First-principles data

According to DFT-PBEsol, Sc_W in a sheet of WSe2 (dopant: Sc, 14.3%) has a workfunction of 5.25 eV.
At the DFT-HSE06 level, Cu substituting for Au in La2AuGe (space group P4/mmm) (1 in 8) shows a ΔE_sub of 1.27 eV.
According to DFT-PBEsol, CuAl4 (space group R-3m) (remark: without LO-TO splitting) has a highest optical phonon frequency at Γ of 312 cm^-1.
At the DFT-r2SCAN level, ZrCoPt2 (space group P4/mmm) shows a N(E) within ~0.4 eV of EF of 0.397 states/eV per atom, a spin polarization P close to the Fermi level of -55.76 % and a largest local spin magnetic moment μ_spin of 1.341 μB.
At the DFT-HSE06 level, the ordered Ca2AgIn0.5Ga0.5(11-20) surface (space group R-3m) (5.2 Å thick film) (remark: doubtful) shows a N(E) within ~0.2 eV of EF of 0.481 states/eV per atom.
At the AM05 level, P substituting for Se in Zn7S4Se3 (space group R3) (1 in 6) shows a theoretical maximum bandgap in the neighbourhood of the Fermi energy of 1.686 eV and a theoretical E_gap (HOMO-LUMO) of 0.000 eV.
At the MS-B86bl level, Ge substituting for Al (next to 6 Al, 3 Hf and 3 Nb) in Hf3NbAl2C2 (space group P3m1) (1 in 8) shows a N(E) within ~0.4 eV of EF of 0.308 states/eV per atom.
According to DFT-HSE06, the Li2AuSn2(001) surface (space group I41/amd) (14.7 Å thick film) (remark: doubtful: it includes the strain energy of another functional's geometry) has a specific surface energy of 1.03 J/m2.
According to DFT-HSE06, the Ti6Ta2Mo(0001) surface (space group P-3) (11.2 Å thick film) has a workfunction of 3.44 eV.
At the DFT-r2SCAN level, In_Sb in CaPt7Sb2P2 (space group I4/mmm) (on 1 of 4 sublattice sites) shows a ΔE_sub of -0.05 eV.
According to HSE12s, the Ba8Ca(100) surface (space group I4/mmm) (19.1 Å thick film) (remark: doubtful: it includes the strain energy of another functional's geometry) has a specific surface energy of 0.38 J/m2.
At the DFT-PBEsol level, CaYSe2 (space group P4/mmm) shows a N(E) within ~0.4 eV of EF of 0.290 states/eV per atom.
According to r2SCAN+rVV10, Zn_Al (site 2 of 3) in ordered In0.625Al0.375As (space group Cm) (on 1 of 6 sublattice sites) (remark: doubtful: it includes the strain energy of another functional's geometry) has a ΔE_sub of 1.21 eV.
At the vdW-DF-cx level, the PtNi3Si4(010) surface (space group P21/m) (8.5 Å thick film) shows a workfunction of 4.65 eV.
Experimentally, SnSe (orthorhombic (GeS-type, Pnma)) has an ionisation energy of 4.92 eV ((100) face, XPS secondary cut-off). At the DFT-HSE06 level, an ultrathin sheet of SnSe (space group P21/m) (1 ML) (remark: doubtful: the cells may differ in a second way, such as a distortion that only some of them made, so their differences needn't come from the stated change) shows a VBM depth below vacuum of 4.55 eV.
According to DFT-r2SCAN, the BaMnP2Se8(10-10) surface (space group P-3) (15.8 Å thick film) has a specific surface energy of 0.15 J/m2.
According to PBEsol+DMFT, Cr_Au in body-centered cubic Au (dopant: Cr, 12.5%) has a largest lasting magnetic moment of any d shell in the paramagnetic regime of 4.474 μB and a maximum short-time (τ = 0) d-shell moment of 4.537 μB.
According to DFT-r2SCAN, Sb substituting for Se (site 2 of 2) in a sheet of Mo2SSe2Te (1 in 12) has a ΔE_sub of 2.05 eV.
According to DFT (LDA), the VPdAu(110) surface (space group I4mm) (3.9 Å thick film) (remark: doubtful: it includes the strain energy of another functional's geometry) has a specific surface energy of 2.33 J/m2.
At the DFT-r2SCAN level, Te substituting for Po in Rb2PoCl6 (space group I4/m) (1 in 4) shows a ΔE_sub of 0.76 eV.
According to vdW-DF-cx, RuPt (space group P4/mmm) has a mean atomic volume of 14.3 Å³ per atom.
Experiment gives W0.5Mo0.5Se2 (monolayer, P63/mmc) an optical gap of 1.57 eV (monolayer, 300 K, photoluminescence). According to HSEsol, V_Se (q = 0) (site 1 of 4) in ordered W0.5Mo0.5Se2 (space group R3m) (24 atoms per supercell) has a theoretical maximum bandgap in the neighbourhood of the Fermi energy of 1.019 eV and a theoretical E_gap (HOMO-LUMO) of 1.019 eV.
Measurements on MgGeO3 (C2/c) find a volume of 10.88 Å³/atom (293 K, diffraction). According to rigid-ion Morse (force field), post-perovskite MgGeO3 (space group Cmcm) has a mean atomic volume of 9.4 Å³ per atom.
At the M11-L level, CaHf3N4 (space group P63/mmc) shows a N(E) within ~0.4 eV of EF of 0.260 states/eV per atom.
At the DFT-r2SCAN level, the (010) surface of MnPt2Zn8 (space group Immm) (10.5 Å film) (remark: not the ground state) shows an avg. NN distance rNN of 2.579 Å, a geometric slab thickness excluding atomic radii of 9.727 Å and a shortest interatomic distance d_min of 2.526 Å.
At the MACE-MPA-0 (machine-learned potential) level, MgRuO4 (space group P2/c) shows a bulk modulus B of 114 GPa.
According to TASK, S_Se (next to 1 Cd, 2 Hg and 1 Zn) in Cd2HgZn3Se6 (space group Cm) (on 1 of 18 sublattice sites) has a theoretical maximum bandgap in the neighbourhood of the Fermi energy of 1.825 eV and a theoretical E_gap (HOMO-LUMO) of 1.825 eV.
According to DFT-HSE06, Sr2PdIn2Sn4 (space group I4/mmm) has a N(E) within ~0.4 eV of EF of 0.429 states/eV per atom.
At the DFT-r2SCAN level, Ni3Ge (space group Pmmn) shows a theoretical bandgap energy of 0.00 eV.
At the DFT-HSE06 level, V_Sc (q = 0) (next to 4 Pt and 12 Zn) in Sc3Pt2Zn9 (space group C2/m) (relative to the pure elements, supercell of 28 atoms) (remark: doubtful: it includes the strain energy of another functional's geometry) shows a formation enthalpy of 2.32 eV.
According to DFT-r2SCAN, O_S in ordered Mg0.25Cd0.25Zn0.5S (space group I-42m) (on 1 of 20 sublattice sites) has an a-axis lattice constant of 5.504 Å, a unit cell dimension c of 11.16 Å, an average distance from the dopant site to its 4 nearest neighbors of 2.093 Å and a relative variation of the volume per atom of -2.576 %.
According to DFT-HSE06, W_Zr (site 2 of 2) in Zr4NbC5 (space group I4/mmm) (dopant: W, 12.5%) has a N(E) within ~0.4 eV of EF of 0.218 states/eV per atom.